DFT results

OFR2 gives CsCl-type TlBr a TO phonon at Γ of 38.1 cm⁻¹. In experiments on it, the zone-centre TO phonon is 43 cm⁻¹ (infrared reflectivity oscillator fit).
mTASK predicts that covellite CuS (on the r2SCAN structure) has a calculated band gap of 0.0 eV.
vdW-DF3-opt2 predicts that Pb2Pd (I4/mcm) has a lattice constant a of 6.948 Å and a lattice constant c of 5.877 Å. Experiment gives Pb2Pd (I4/mcm) a = 6.849, c = 5.833 Å (CuAl2 type, X-ray diffraction).
DD-RSH-CAM with spin-orbit coupling gives bismite (Bi2O3) (on the r2SCAN structure) a calculated band gap of 3.6 eV. As measured, Bi2O3 (P21/c) has a band gap of 2.85 eV (α, monoclinic).
revPBE predicts that L21 InHfPd2 has a net moment of 0.0 μB per atom.
HSE06+D3 predicts that Pd2Si (P-62m) has a volume of 13 Å³ per atom. Experimentally, Pd2Si (P-62m) has a volume of 13.94 Å³/atom (diffraction).
BLYP gives Al4BaSe7 (Pc) an energy of formation of -1.3 eV per atom.
PBEsol gives orthorhombic VCuLiO4 an energy of formation of -1.9 eV per atom.
HSE06+D3 predicts that trirutile Ta2ZnO6 has an electronic permittivity of 4.67.
LAK predicts that zinc blende BeTe has a lattice constant a of 5.722 Å. Measurements on it find a = 5.63 Å (zincblende).
HSEsol gives alpha-KNO3 (Pnma) an electronic permittivity of 2.04.
r²SCAN predicts that In2Li2SiSe6 (Cc) has a cohesive energy of 3.44 eV per atom.
B3LYP gives Cu2CsI3 (Cmcm) (on the r2SCAN+rVV10 structure) a calculated least direct gap of 3.59 eV.
LDA predicts that EuK2GeSe5 (P21/c) has an energy of formation of -1.1 eV per atom.
optB88-vdW predicts that Ni2P (P-62m) has a lattice constant a of 5.891 Å and a lattice constant c of 3.383 Å. Experiment gives Ni2P (P-62m) a = 5.86, c = 3.37 Å (C22 type).
HSEsol predicts that Pb2O3 (P21/c) has a lattice constant a of 7.524 Å, a lattice constant b of 5.597 Å, a lattice constant c of 7.781 Å and a cell angle β of 113.03 degrees.
PBE predicts that orthorhombic Cu3YBa2O7 has a bulk modulus of 110 GPa. Experiment gives it a bulk modulus of 106 GPa (powder, 0 K, ultrasonic pulse-echo).
HSE06+D3 gives LaB6 (Pm-3m) an energy of formation of -0.6 eV per atom. Experimentally, it has a formation enthalpy of -400.4 kJ/mol, or -0.5928 eV/atom (298 K, solution calorimetry in Pt).
HSE06 predicts that Cr2GeC MAX phase (P63/mmc) has a bulk modulus of 155 GPa. When Cr2GeC (P63/mmc) is measured, the bulk modulus is 182 GPa (compression to 50 GPa).
r²SCAN+rVV10 gives OsTe2 (Pa-3) a lattice constant a of 6.419 Å. Experiment gives it a = 6.38 Å (C2 (pyrite type), diffraction).
vdW-DF-cx gives B2 RuAl (Pm-3m) an elastic constant C33 of 336 GPa, an elastic constant C44 of 132 GPa and an elastic constant C66 of 132 GPa.
PBEsol gives NbS2Cl2 (C2/m) a lattice constant a of 6.206 Å, a lattice constant b of 11.025 Å, a lattice constant c of 7.072 Å and a cell angle β of 109.05 degrees. As measured, it has a = 6.278, b = 11.091, c = 6.693 Å (crystal structure determination, on the paper's own axes).
PBEsol predicts that half-Heusler HfNiSn (F-43m) has a volume of 18 Å³ per atom. Measurements on HfNiSn (F-43m) find a volume of 18.76 Å³/atom (diffraction).
PBEsol+U gives Ba2YbTaO6 (Fm-3m) (remark: on the crystal relaxed again in that) an electronic permittivity of 4.76.
r²SCAN+rVV10 gives FeLaO3 perovskite (Pnma) a spin moment of Fe of 3.79 μB. In the lab, it shows an ordered moment of 4.6 μB (for Fe).
r²SCAN gives K2CaC2O6 (R-3m) an elastic constant C33 of 54.4 GPa, an elastic constant C44 of 13.6 GPa and an elastic constant C66 of 44.0 GPa.
r²SCAN0 gives UB4 (P4/mbm) a spin moment of U of 2.25 μB.
r²SCANh gives CdMoTeO6 (P-421m) a volume of 14 Å³ per atom. In experiments on it, the volume is 14.05 Å³/atom (diffraction).
PBEsol gives demicheleite-(Cl) (BiSCl) a lattice constant a of 7.701 Å, a lattice constant b of 3.954 Å and a lattice constant c of 10.042 Å. As measured, BiSCl (Pnma) has a = 7.75, b = 3.994, c = 9.976 Å (powder X-ray diffraction, on the paper's own axes).
PBE0 predicts that ZnCs2Ge3S8 (P21/c) (remark: it relaxed far from the starting structure) has a calculated least direct gap of 4.14 eV.
PBEsol predicts that NaCl-type NaH has a volume of 14 Å³ per atom. Experimentally, NaH (Fm-3m) has a volume of 14.53 Å³/atom (diffraction).
optB86b-vdW gives β-pyrochlore Os2CsO6 a lattice constant a of 10.185 Å. Experiment gives Os2CsO6 (Fd-3m) a = 10.149 Å (β-pyrochlore).